First-principles data

| formula | space group | system | theory | remark | result | experimental value |
|---|---|---|---|---|---|---|
| Cu$_{4}$SnSb | F$\bar{4}$3m | neutral tin vacancy (V$_{Sn}$), 24 atoms/cell | DFT-r2SCAN | - | DOS near E$_{F}$ (about ±0.4 eV) 0.344 states/eV per atom | - |
| BaPdAg2Ga4 | R-3m | (10-10) surface, 6.3 Å film | DFT-PBEsol | - | surface energy 0.90 J m-2 | - |
| Cu$_{2}$AlBSe$_{4}$(1 0 0) surface | I$\bar{4}$ | 13.4 Å slab | DFT-r2SCAN | - | conduction band minimum below the vacuum level 4.91 eV | - |
| HfV$_{6}$Sn$_{6}$(10$\bar{1}$1) surface | P6/mmm | 8.3 Å slab | DFT-HSE06 | doubtful: it includes the strain energy of another functional's geometry | surface energy 1.58 J m-2 | - |
| TaIr$_{7}$ | Fm$\bar{3}$m | - | r2SCAN+SOC | - | DOS near E$_{F}$ (about ±0.4 eV) 0.718 states/eV per atom | - |
| TaSn3S8 | P-3m1 | neutral Sn vacancy (site 2 of 2), 36-atom cell | HSE06+D3(BJ) | - | DOS near E$_{F}$ (about ±0.4 eV) 0.378 states/eV per atom | - |
| BaAuGe | P2$_{1}$3 | cadmium-for-gold substitution (Cd$_{Au}$), site fraction 1/8 | DFT-PBEsol | - | DOS near E$_{F}$ (about ±0.4 eV) 0.471 states/eV per atom | - |
| Ta$_{4}$GaTe$_{4}$S$_{4}$ | F$\bar{4}$3m | - | r2SCAN+SOC | - | E$_{form}$ -0.82 eV atom⁻¹ | - |
| In$_{3}$Ga$_{2}$PSb$_{4}$ | R3m | - | DFT (LDA) | - | DOS near E$_{F}$ (about ±0.4 eV) 0.111 states/eV per atom | - |
| KAlS$_{2}$ | C2 | neutral potassium self-interstitial (K$_{i}$), 32 atoms/cell | rMS-RPBEl | - | maximum local spin moment 0.019 μB | - |
| LaYSeS(11$\bar{2}$0) surface | R3m | 12.1 Å slab | DFT-PBEsol | - | surface energy 1.06 J m-2 | - |
| CrPd$_{2}$Au | P4/mmm | neutral antisite gold on the palladium sublattice (Au$_{Pd}$), 32 atoms/cell | BEEF-vdW | - | DOS near E$_{F}$ (about ±0.4 eV) 0.896 states/eV per atom; degree of spin polarisation around E$_{F}$ 67.81 %; total spin magnetic moment of the cell 28.83 μB; maximum local spin moment 3.416 μB | - |
| SnGe7Te4 | Cm | - | SCAN+rVV10 | - | DOS near E$_{F}$ (about ±0.4 eV) 0.155 states/eV per atom | - |
| SrSi2-type barium disilicide | - | - | DFT-PBEsol | - | average volume per atom 24.6 A^3/atom | BaSi2 (P-3m1): volume 25.20 Å³/atom (diffraction) |
| TiFe$_{2}$Rh | - | (110)-oriented film, thickness ≈ 8 Å, Co substituted for the outermost Fe | DFT-PBEsol | - | DOS near E$_{F}$ (about ±0.2 eV) 0.994 states/eV per atom; degree of spin polarisation around E$_{F}$ -34.73 %; maximum local spin moment 2.810 μB | - |
| Pd$_{13}$Te$_{3}$ | Fd$\bar{3}$m | nickel-for-palladium substitution (Ni$_{Pd}$) (next to 1 Te), site fraction 1/26 | r2SCAN+rVV10 | - | energy of substitution 0.60 eV | - |